[HSE] monoclinic PbMgOCl2 (C2/m, monoclinic): calculated band gap = 3.82 eV
[r²SCAN] β-silver orthovanadate: volume = 15.2 Å³ per atom; vs observed: Ag3VO4 (C2/c): volume 14.55 Å³/atom (153 K, diffraction)
[GGA-PBEsol] Zr6FeAl2 (P-62m): magnetic moment = 0.00 μB per atom
[PBE+U linear response] tetragonal KCoO2 (I-42d, tetragonal), transition: Néel: Curie-Weiss temperature by linear response = -1016 K, magnon bandwidth by linear response = 161 meV, magnon speed by linear response = 48.1 km/s
[HSE] orthorhombic Rb2AuBi (Cmcm, orthorhombic): volume = 40.4 Å³ per atom
[GGA-PBE] orthorhombic SrMnF4 (Cmc2_1, orthorhombic): volume = 15.3 Å³ per atom
[r²SCAN] hexagonal HfZrN2 (P6_3/mmc, hexagonal), spin-unpolarized: formation energy = -1.97 eV per atom
[an independent-particle absorption spectrum (r²SCAN, shifted to HSE06's gap)] tetragonal YBiO2I2 (P4mm, tetragonal), gap: HSE06, wavelength: 775, thickness: 500: Abbe number = 13.6
[the learned potential PET-MAD, at its own relaxed structure and not DFT's] tetragonal LaRu2Ga2 (I4/mmm, tetragonal): volume, as a learned potential alone relaxes it = 18.89 Å³ per atom, formation energy, as a learned potential alone relaxes it = -0.507 eV per atom, energy above rivals, as a learned potential alone relaxes it = 7 meV per atom
[the learned potential PET-MAD] orthorhombic strontium azide (Fddd, orthorhombic): height above the crystal of the lowest other structure found, in a learned potential at its own relaxed structures = -8 meV per atom
[r²SCAN+U] monoclinic manganese metasilicate (C2/c, monoclinic): density = 3.75 g/cm³; vs observed: MnSiO3 (rhodonite, P-1): density 3.7 g/cm³ (single crystal, natural gem crystal)
[r²SCAN+rVV10] tetragonal NaAgIn2Se4 (I-4, tetragonal): magnetic moment = 0.00 μB per atom
[r²SCAN] orthorhombic calcium peroxide (Cmce, orthorhombic): volume = 12.6 Å³ per atom
[r²SCAN0] tetragonal lithium metaborate: calculated band gap = 10.47 eV; vs observed: LiBO2 (P21/c): optical gap 7.56 eV (vacuum-UV transmission cutoff)
[r²SCAN+rVV10] orthorhombic CsKCuSb (Cmcm, orthorhombic): formation energy = -0.42 eV per atom
[r²SCAN] Ca2Lu2Si2O (I4/mmm): volume = 22.2 Å³ per atom